Simulation summary

Calculations on K$_2$SICl$_3$Br$_2$ (Fmm2) with r2SCAN yield an atomic volume of 30.2 Å3/atom.
With SevenNet-0 (machine-learned potential), we obtain for RbReCl$_6$ (R-3) (biaxially strained by +1% in the (10-10) plane) an atomic volume of 30.5 Å3/atom.
With MACE-MPA-0 (machine-learned potential), we obtain for Hf$_2$S (dihafnium sulfide) (P6$_3$/mmc) (biaxially strained by -2.4% in the (10-10) plane) an atomic volume of 19.0 Å3/atom.
Calculations on Sb2STeSe (P2/m) with PET-MAD-S 1.6+D3(BJ) (machine-learned potential) yield an atomic volume of 28.1 Å3/atom.
Calculations on PdAuCoSn2 (P3m1) with PET-OMat-S (machine-learned potential) yield an atomic volume of 18.7 Å3/atom.
With vdW-DF3-opt1, we obtain for GeAs$_2$S$_2$Te$_2$ (R3m) an atomic volume of 23.7 Å3/atom.
With r2SCAN, we obtain for Ga$_2$BAs$_3$ (I-4m2) (biaxially strained by -1.5% in the (001) plane) an atomic volume of 19.2 Å3/atom.
With r2SCAN+rVV10, we obtain for BaRu$_2$Sn$_2$ (I4/mmm) an atomic volume of 23.8 Å3/atom.
With PET-OMAD-S (machine-learned potential), we obtain for LaAlSeS (Pm) (-0.8% biaxial strain in the (001) plane) an atomic volume of 22.9 Å3/atom.
With r2SCAN+rVV10, we obtain for LaLuNb$_2$O$_8$ (Cm) (biaxially strained by -1% in the (001) plane) an atomic volume of 13.0 Å3/atom.
Calculations on Na$_2$YAsO$_4$ (P2/m) with HSE06 yield an atomic volume of 12.9 Å3/atom.
Calculations on Zr$_2$SSe$_3$ (P-3m1) with BEEF-vdW yield an atomic volume of 27.1 Å3/atom.
Calculations on BaEu$_4$Y (P4/mmm) with r2SCAN yield an atomic volume of 43.9 Å3/atom.
With HSE06, we obtain for Be$_2$Si$_2$P$_3$Sb (C2) an atomic volume of 18.3 Å3/atom.
With r2SCAN, we obtain for NbWTa$_2$Si$_4$ (Pmm2) an atomic volume of 15.7 Å3/atom.
When ReB2 (P63/mmc) is measured, the volume is 9.08 Å³/atom (diffraction). With mBEEF, we obtain for ReB$_2$ (rhenium diboride) (R-3m) an atomic volume of 8.7 Å3/atom.
As measured, unstrained Sr2CuO3 (Immm) has a volume of 14.54 Å³/atom (diffraction). Calculations on Sr$_2$CuO$_3$ (distrontium cuprate) (Immm) (biaxially strained by +1.2% in the (001) plane) with HSE12 yield an atomic volume of 14.6 Å3/atom.
With PET-OMat-S+D3(BJ) (machine-learned potential), we obtain for Cd$_3$ZnSe$_4$ (R3m) (pressurized to 1 GPa) an atomic volume of 26.6 Å3/atom.
With vdW-DF3-opt1, we obtain for BaPdGa (P-6m2) an atomic volume of 26.1 Å3/atom.
Calculations on Ga$_4$TeS$_3$Se$_2$ (Cm) with WC yield an atomic volume of 26.7 Å3/atom.
With PBEsol, we obtain for Hg2SnSiBi4 (I-4) an atomic volume of 35.5 Å3/atom.
Calculations on In$_3$GaTeSe$_2$S (Pm) with optB88-vdW yield an atomic volume of 27.5 Å3/atom.
With Stillinger-Weber (force field), we obtain for Hg$_2$ZnSe$_3$ (Imm2) an atomic volume of 26.2 Å3/atom.
With TM, we obtain for TiAl (Pmma) an atomic volume of 15.9 Å3/atom.
With HSE06, we obtain for CdYAuGa (F-43m) an atomic volume of 20.7 Å3/atom.
With optB88-vdW, we obtain for Cs$_2$CaTe$_2$ (Ibam) an atomic volume of 50.0 Å3/atom.
Calculations on LiVTe$_2$ (P6$_3$/mmc) (biaxially strained by -1% in the (0001) plane) with BEEF-vdW yield an atomic volume of 21.6 Å3/atom.
With r2SCAN, we obtain for Ti$_2$Nb$_4$C$_3$ (P-3m1) an atomic volume of 13.8 Å3/atom.
Calculations on CdGePSb (I2$_1$2$_1$2$_1$) with r2SCAN+rVV10 yield an atomic volume of 26.3 Å3/atom.
Calculations on Au$_4$TeSe (P4mm) with vdW-DF3-opt1 yield an atomic volume of 24.8 Å3/atom.
In the lab, SnTe (Fm-3m) shows a volume of 31.55 Å³/atom (diffraction). Calculations on cubic tin telluride with PBEsol yield an atomic volume of 31.1 Å3/atom.
As measured, unstrained V2O5 (Pmmn) has a volume of 12.91 Å³/atom (diffraction). With PBEsol, we obtain for α-vanadium pentoxide (Pmmn) (biaxially strained by +1% in the (001) plane) an atomic volume of 12.6 Å3/atom.